Zr2AgAl (space group P4/mmm) | PET-OMAD-S (machine-learned potential) | polycrystalline shear modulus in the Voigt-Reuss-Hill approximation 45.36 GPa | VRH Young's modulus 118.4 GPa | elastic stiffness coefficient c11 134.7 GPa | elastic stiffness coefficient c12 82.32 GPa | elastic stiffness coefficient c13 83.23 GPa | elastic stiffness coefficient c33 145.2 GPa
Mg5ZnO6 (space group #155), +0.5% equibiaxial strain in (0001) | WC | mean atomic volume 11.4 Å3/atom
ordered KNa0.5Li0.5S0.5Se0.5 (space group #25), -0.5% equibiaxial strain in (100) | r²SCAN | mean atomic volume 25.2 Å3/atom
cobalt monosilicide (CoSi) (space group #71), applied [010]–[001] shear of +3.38% | HSE06 | theoretical energy band gap 0.00 eV
GaAl3BP5 (space group #160), +2% equibiaxial strain in (0001) | r²SCAN | E_strained − E_unstrained 9.328 meV/atom | average in-plane stress (σxx + σyy)/2 (tensile > 0) 3.865 GPa
scheelite-type calcium molybdate (space group #88), -1% uniaxial strain parallel to [001] | PBEsol | wavenumber of the lowest-lying optical phonon at the Brillouin zone centre (negative if imaginary) 107.5 cm⁻¹ | direction-averaged optical dielectric constant 4.102 | n_avg (long-wavelength limit, mean over directions) 2.025 | Δn (ne − no) 0.010; vs measured: unstrained CaMoO4 (powellite, I41/a): size of the birefringence 0.011 (at 589 nm); unstrained CaMoO4 (powellite, tetragonal, I41/a): refractive index 1.974 (at 589 nm)
Cd2Si2As3N (space group #5) | PET-OMat-S (machine-learned potential) | E_form -0.14 eV per atom
In4Sn4Bi3Sb (space group #215) | PET-OMAD-S (machine-learned potential) | maximum phonon frequency at Γ (simulation cell) 107.2 cm⁻¹
CaNi4S2O6 (space group #164) | r²SCAN (remark: doubtful: the cell and its end members may not have kept one structure) | energy of mixing ΔE_mix (reference states: CaNi4O8 and CaNi4S8, both in space group R-3m) 52.45 meV/atom
Ag2SrGeCl6 (space group #146) | PBEsol | wavenumber of the lowest-lying optical phonon at the Brillouin zone centre (negative if imaginary) 39.77 cm⁻¹ | direction-averaged optical dielectric constant 4.160 | n_avg (long-wavelength limit, mean over directions) 2.039 | Δn (ne − no) -0.028
Ti3Pt3Sn2Si (space group #156) | DD-RSH-CAM | theoretical Eg (direct) 1.617 eV
thionyl fluoride (SOF2) (space group #29) | r2SCAN+D3(BJ) | wavenumber of the lowest-lying optical phonon at the Brillouin zone centre (negative if imaginary) 28.14 cm⁻¹
NiPtAl2 (space group #123), -0.8% uniaxial strain parallel to [001] | HSE06 | average DOS within approximately ±0.2 eV of the Fermi level 0.318 states/eV per atom | Fermi velocity averaged over the Fermi surface 8.654 10⁵ m/s | E_strained − E_unstrained 0.431 meV/atom | axial stress under uniaxial loading (tensile positive) -0.310 GPa
CsAuF5 (space group C2/m) | HSE06 | wavenumber of the lowest-lying optical phonon at the Brillouin zone centre (negative if imaginary) 45.41 cm⁻¹
Ba2Sc2P2N (space group #139) | PBEsol (remark: without LO-TO splitting) | top zone-centre optical mode 472 cm⁻¹
Rb2PdS2 (space group #71), +0.5% uniaxial strain parallel to [100] | r²SCAN | E_strained − E_unstrained 0.189 meV/atom | axial stress under uniaxial loading (tensile positive) 0.458 GPa
Sc3SeS2 (space group #71) | PBEsol | θD from elastic constants 448.0 K
bismuth niobate (BiNbO4) (space group #88) | PBEsol (remark: without LO-TO splitting) | top zone-centre optical mode 769 cm⁻¹; vs measured: BiNbO4 (Pnna): highest zone-centre phonon 894 cm⁻¹ (powder, Raman scattering at room temperature)
Zn2Ga2Sn2BiSb5 (space group #5) | HSE06 | mean atomic volume 31.4 Å3/atom
La3In2 (space group #71) | rev-vdW-DF2 (remark: doubtful: it includes the strain energy of another functional's geometry) | E_form -0.43 eV per atom
AuAl3P4 (space group #156) | HSE06 | wavenumber of the lowest-lying optical phonon at the Brillouin zone centre (negative if imaginary) 51.20 cm⁻¹
zinc-blende CdS (space group F-43m), +2% uniaxial strain along [001], other dimensions held | LDA | E_strained − E_unstrained 2.374 meV/atom | axial stress under uniaxial loading (tensile positive) 1.539 GPa
V4Mo (space group #166), pressure: 4 GPa | AM05 | average DOS within approximately ±0.2 eV of the Fermi level 1.356 states/eV per atom
Lu2InGe (space group #38) | r²SCAN | crystal density 9.443 g/cc | average nearest-neighbor distance 2.854 Å | lattice constant a 4.031 Å | b lattice parameter 4.331 Å | unit-cell edge length c 10.82 Å | ⟨dNN⟩ (Lu site, 7-fold coordination) 3.078 Å
CrAlF6 (space group #148) | mBJ (remark: doubtful) | orientationally averaged effective hole mass (harmonic average) 5.491 m₀
Ag2Zn3 (space group #166) | vdW-DF-C09 | average DOS within approximately ±0.2 eV of the Fermi level 0.219 states/eV per atom
SrCaSn2O6 (space group Pmc21) | HISS | theoretical energy band gap 4.82 eV
Th2As2Se (space group P-3m1) | PBEsol (remark: without LO-TO splitting) | top zone-centre optical mode 177 cm⁻¹
ordered GaP0.25As0.25Sb0.5 (space group #160), pressure: 6 GPa | PBEsol | mean atomic volume 22.9 Å3/atom
germanium(IV) sulfide (GeS2) (space group #14) | PET-OMAD-S+D3(BJ) (machine-learned potential) (remark: without LO-TO splitting) | top zone-centre optical mode 423 cm⁻¹
Al5P3BiSb (space group #160) | LDA | mean atomic volume 23.5 Å3/atom
Cu7Ag (space group #225) | PBEsol | ν_VRH 0.333 | aggregate compressional wave velocity VP 5.008 km/s | S-wave velocity of the polycrystalline material 2.506 km/s | θD from elastic constants 364.9 K